According to r²SCAN, hexagonal NbTi3O8 (P63mc) has a volume of 12 Å³/atom. At the GGA-PBE level, Y2CdZrO6 (P21/c) shows a volume of 14 Å³/atom. According to GGA-PBE, orthorhombic ordered W0.5Mo0.5N (Pnnm) (biaxially strained by -1.6% in the (001) plane) has a volume of 10 Å³/atom. At the PET-OMat-S (machine-learned potential) level, tetragonal NaCuHgTe2 (P-4m2) shows a volume of 29 Å³/atom. At the r²SCAN level, trigonal Al3As2Sb (P3m1) (biaxially strained by +0.5% in the (0001) plane) shows a volume of 25 Å³/atom. According to r²SCAN, hexagonal CsSn2AsBr2 (P-6m2) has a volume of 34 Å³/atom. As measured, Ti (P63/mmc) at ambient pressure has a volume of 17.66 Å³/atom (diffraction). At the MEAM (force field) level, ω-Ti (external pressure of 2 GPa) shows a volume of 17 Å³/atom. In the lab, RhTe2 (Pa-3) shows a volume of 22.27 Å³/atom (diffraction). According to revPBE, CdI2-type RhTe2 has a volume of 27 Å³/atom.